ordered W₀.₇₅Mo₀.₂₅O₃ [No. 99], +1% biaxial strain in the (001) plane / GGA-PBEsol (remark: doubtful) / strain energy 3.718 meV/atom
B3 zinc(II) oxide / HSE06@PBE / calculated direct gap Eg,dir 2.398 eV [experimental value: band gap 3.27 eV (zinc blende)]
SnPt₂Se₆ [No. 164] / PBE+D3(BJ) / cell volume per atom 22 A^3/atom
Ba₃SnTi₂O₉ [No. 123] / r²SCAN / calculated direct gap Eg,dir 2.388 eV
CdNiO₂ [No. 166] / PBE+U / electron effective mass 0.18 m_0
vanadium trichloride, sheet / BLYP / work function φ 5.9 eV
AgAl [No. 6] / EAM (force field) / cell volume per atom 17 A^3/atom [experimental value: AgAl (R-3m): volume 17.18 Å³/atom (diffraction)]
nickel disilicide [No. 225] / GGA-PBEsol / lattice parameter along the a axis 5.388 Å / ρ_calc 4.878 g/cm^3 / mean nearest-neighbour (NN) spacing 2.333 Å / minimum first-shell coordination distance d_min of Si 2.333 Å / d_max from Si to its first coordination shell 2.333 Å [experimental value: a = 5.416 Å (cubic), density 4.803 g/cm³ (cubic)]
ZrVS₂Se₂ [No. 6] / PBE+D3(BJ) / average DOS within approximately ±0.2 eV of the Fermi level 0.482 states/eV per atom / degree of spin polarisation around EF 74.33 % / largest atomic spin magnetic moment 1.077 μ_B
MgZn2 [C2/c] / LDA / average DOS within approximately ±0.2 eV of the Fermi level 0.256 states/eV per atom
Ge4SSe3 [Pm], +2.4% uniaxial strain along [100] / HSE06@PBE / calculated electronic band gap 1.6 eV [experimental value: GeS0.25Se0.75 (alloy, Pnma): band gap 1.27 eV (nanostructure, diffuse reflectance)]
Ni₃AgMg₄ [No. 65] / PET-OMat-S (machine-learned potential) / cell volume per atom 15 A^3/atom
LaYSc2O6 [P4/mmm] / WC (remark: doubtful: it includes the strain energy of another functional's geometry) / formation energy from the elements -3.5 eV atom⁻¹
InAlO₃ [No. 74], +2% biaxial strain in the (010) plane, other dimensions held / GGA-PBE / mean nearest-neighbour (NN) spacing 1.989 Å / minimum first-shell coordination distance d_min of O 1.945 Å / d_max from O to its first coordination shell 2.095 Å
Ta2O5 [Cmmm], -1% biaxial strain in the (100) plane / RPBE / calculated electronic band gap 2.1 eV [experimental value: Ta2O5 (phase not stated): band gap 4.0 eV (n-type)]
NbWO₅ [No. 107] / GGA-PBEsol / cell volume per atom 18 A^3/atom
AuN₂ [No. 69] / r2SCAN+rVV10 / ρ_calc 8.320 g/cm^3 / mean nearest-neighbour (NN) spacing 1.972 Å / lattice parameter along the a axis 3.022 Å / cell parameter along the b axis 6.609 Å / c-axis length 8.992 Å / mean distance between the nitrogen site and the 2 closest atoms 1.972 Å
Hg₄SnGeSe₈ [No. 5], +1.2% uniaxial strain along [010] / HSE06@PBE / calculated direct gap Eg,dir 0.987 eV
hafnium(IV) bromide [No. 215] / r2SCAN+D3(BJ) / ρ_calc 4.448 g/cm^3 / mean nearest-neighbour (NN) spacing 2.443 Å / lattice parameter along the a axis 5.708 Å / mean distance between the hafnium site and the 4 closest atoms 2.443 Å [experimental value: HfBr4 (cubic, Pa-3): density 4.9 g/cm³]
tantalum mononitride [No. 186] / r²SCAN / cell volume per atom 13 A^3/atom [experimental value: TaN (P6/mmm): volume 11.31 Å³/atom (diffraction)]
Sr₄Al₂TaNbO₁₂ [No. 139] / GGA-PBE / formation energy from the elements -3.0 eV atom⁻¹
Mg4ZnO5 [I4/mmm] / MACE-MPA-0 (machine-learned potential) (remark: without LO-TO splitting) / highest phonon wavenumber at q = 0 (without LO–TO splitting) 558 cm^-1
Ge₂ScGaTe₅ [No. 156] / r²SCAN / calculated electronic band gap 0.0 eV
GeBiSbS₄ [No. 119] / LDA / lowest zone-center optical phonon frequency (negative if imaginary) -178.2 cm^-1